Experimentally, unstrained LiGaO2 (Pna21) has a volume of 10.75 Å³/atom (diffraction). alpha-LiGaO2 in R-3m (-1.2% uniaxial strain along [11-20]) was studied in PBEsol, where its mean atomic volume equals 8.8 Å^3/atom.